Calculations on B3 K1 O9 Zn4 [P2/c, #13] with BEEF-vdW yield a cell parameter a of 7.006 Å, a lattice parameter b of 5.059 Å, a length of lattice vector c of 12.787 Å and an angle between the a and c axes of 93.45 degrees.
With HSEsol, we obtain for CsCl-type HfCo a cell parameter a of 3.171 Å. As measured, it has a = 3.164 Å (diffraction).
With revPBE, we obtain for tetragonal Fe2B a cell parameter a of 5.082 Å and a length of lattice vector c of 4.263 Å. Measurements on it find a = 5.109, c = 4.248 Å (CuAl2 type).
Calculations on wurtzite-stannite Cu2CdGeS4 with DFT (PBEsol) yield a cell parameter a of 7.639 Å, a lattice parameter b of 6.492 Å and a length of lattice vector c of 6.250 Å. Measurements on Cu2CdGeS4 (Pmn21) find a = 7.692, b = 6.555, c = 6.299 Å (diffraction, on the paper's own axes).
With LAK, we obtain for Cl4 Cs2 Cu1 [Pnma, #62] a cell parameter a of 9.766 Å, a lattice parameter b of 7.543 Å and a length of lattice vector c of 12.383 Å. In the lab, it shows a = 9.769, b = 7.607, c = 12.381 Å (diffraction, on the paper's own axes).
With DFT-LDA, we obtain for Cu1 P2 [P21/c, #14] a cell parameter a of 5.685 Å, a lattice parameter b of 4.722 Å, a length of lattice vector c of 7.375 Å and an angle between the a and c axes of 112.67 degrees. When Cu1 P2 (P21/c) is measured, a = 5.8, b = 4.806, c = 7.526 Å (X-ray diffraction, on the paper's own axes).
With PBE0, we obtain for cubic Hf3N4 a cell parameter a of 6.696 Å. When it is measured, a = 6.702 Å (powder).
With r2SCAN+D3, we obtain for As1 Se3 Tl3 [R3m, #160] a cell parameter a of 9.927 Å and a length of lattice vector c of 7.133 Å. As measured, it has a = 9.87, c = 7.094 Å (diffraction).
Calculations on α-Mg3Bi2 [P-3m1] with BLYP yield a cell parameter a of 4.769 Å and a length of lattice vector c of 7.622 Å. Experimentally, it has a = 4.675, c = 7.39 Å (hexagonal).
With DFT (r2SCAN), we obtain for O2 Th1 [Fm-3m, #225] a cell parameter a of 5.602 Å. In experiments on O2 Th1 (Fm-3m), a = 5.599 Å (fluorite, powder, 293 K, X-ray diffraction).
Calculations on I3 Pb1 Tl1 [Cmcm, #63] with vdW-DF-cx yield a cell parameter a of 4.591 Å, a lattice parameter b of 14.789 Å and a length of lattice vector c of 11.774 Å. Experiment gives it a = 4.622, b = 14.871, c = 11.814 Å (295 K, powder X-ray diffraction, on the paper's own axes).
Calculations on Cd1 Ge2 Na2 Se6 [Cc, #9] with DFT (PBE) yield a cell parameter a of 7.771 Å, a lattice parameter b of 13.466 Å, a length of lattice vector c of 12.389 Å and an angle between the a and c axes of 99.25 degrees.
Calculations on C14 LaOs2 with vdW-DF3-opt2 yield a cell parameter a of 5.345 Å and a length of lattice vector c of 9.222 Å. Measurements on LaOs2 (P63/mmc) find a = 5.419, c = 9.083 Å (MgZn2 type (C14)).
Calculations on B2 C1 Ni2 Y1 [I4/mmm, #139] with revPBE yield a cell parameter a of 3.559 Å and a length of lattice vector c of 10.493 Å. In experiments on it, a = 3.53, c = 10.57 Å (body-centered tetragonal, single crystal, x-ray diffraction).
Calculations on EuF2 [Fm-3m] with DFT (PBEsol) yield a cell parameter a of 5.761 Å. Experimentally, it has a = 5.84 Å (CaF2 type).
With B3LYP, we obtain for skutterudite CoSb3 a cell parameter a of 9.187 Å. Experiment gives it a = 9.035 Å (skutterudite, 298 K).
Calculations on topaz-OH (Al2SiO4(OH)2) [Pnma, #62] with rVV10 yield a cell parameter a of 9.067 Å, a lattice parameter b of 8.639 Å and a length of lattice vector c of 4.714 Å.
With r2SCAN+D3, we obtain for B12 Ga3 I1 K3 S12 Sm1 [P6322, #182] a cell parameter a of 12.813 Å and a length of lattice vector c of 9.278 Å. Experiment gives B12 Ga3 I1 K3 S12 Sm1 (P6322) a = 12.921, c = 9.318 Å (293 K, diffraction).
Calculations on tetragonal PbTiO3 [P4mm] with hybrid DFT (HSE06) yield a cell parameter a of 3.809 Å and a length of lattice vector c of 4.663 Å. Experiment gives it a = 3.902, c = 4.147 Å (tetragonal).
Calculations on aragonite-type SrCO3 with B3LYP yield a cell parameter a of 6.172 Å, a lattice parameter b of 5.150 Å and a length of lattice vector c of 8.491 Å. Experiment gives it a = 6.023 Å (powder X-ray diffraction, on the paper's own axes).
With AM05, we obtain for LiBO2 [P21/c] a cell parameter a of 5.682 Å, a lattice parameter b of 4.371 Å, a length of lattice vector c of 6.667 Å and an angle between the a and c axes of 109.55 degrees. When it is measured, a = 5.853, b = 4.346 Å (monoclinic, infinite BO2 chains, single crystal, P2_1/c setting, single-crystal XRD, on the paper's own axes).
With r2SCAN+D3, we obtain for fcc Pb a cell parameter a of 4.959 Å. Measurements on Pb (Fm-3m) find a = 4.94 Å.
With BEEF-vdW, we obtain for ErAu [Pm-3m] a cell parameter a of 3.587 Å. When ErAu (Pm-3m) is measured, a = 3.535 Å (diffraction).
With vdW-DF3-opt2, we obtain for FeB-type YPt [Pnma] a cell parameter a of 6.993 Å, a lattice parameter b of 4.495 Å and a length of lattice vector c of 5.544 Å.
Calculations on omeiite (OsAs2) [Pnnm] with r2SCAN0 yield a cell parameter a of 5.379 Å, a lattice parameter b of 6.169 Å and a length of lattice vector c of 3.007 Å. When it is measured, a = 5.412, b = 6.19, c = 3.013 Å (diffraction, on the paper's own axes).
Calculations on KNb3O8 [Cmcm] with DFT (PBEsol) yield a cell parameter a of 3.793 Å, a lattice parameter b of 21.298 Å and a length of lattice vector c of 8.927 Å. Measurements on it find a = 3.799, b = 21.16, c = 8.903 Å (diffraction, on the paper's own axes).
Calculations on C15 ZrMo2 [Fd-3m] with vdW-DF-cx yield a cell parameter a of 7.541 Å. Measurements on it find a = 7.6 Å (C15).
With DFT (PBE), we obtain for Al1 La1 [Cmcm, #63] a cell parameter a of 9.488 Å, a lattice parameter b of 7.773 Å and a length of lattice vector c of 5.761 Å.
With HSEsol, we obtain for grossite CaAl4O7 a cell parameter a of 12.800 Å, a lattice parameter b of 8.844 Å, a length of lattice vector c of 5.409 Å and an angle between the a and c axes of 106.92 degrees. Experiment gives it a = 12.894, b = 8.89, c = 5.449 Å (powder, X-ray diffraction, on the paper's own axes).
Calculations on C15 ZrZn2 [Fd-3m, #227] with rev-vdW-DF2 yield a cell parameter a of 7.345 Å. In the lab, it shows a = 7.396 Å (C15 Cu2Mg type).
Calculations on Eu1 Ir2 Si2 [I4/mmm, #139] with revPBE yield a cell parameter a of 4.133 Å and a length of lattice vector c of 10.251 Å. In the lab, it shows a = 4.066, c = 10.022 Å (10 K, synchrotron powder diffraction).
With rVV10, we obtain for karrooite (MgTi2O5) [Cmcm, #63] a cell parameter a of 3.758 Å, a lattice parameter b of 9.836 Å and a length of lattice vector c of 10.135 Å. In the lab, it shows a = 3.745, b = 9.728, c = 9.99 Å (diffraction, on the paper's own axes).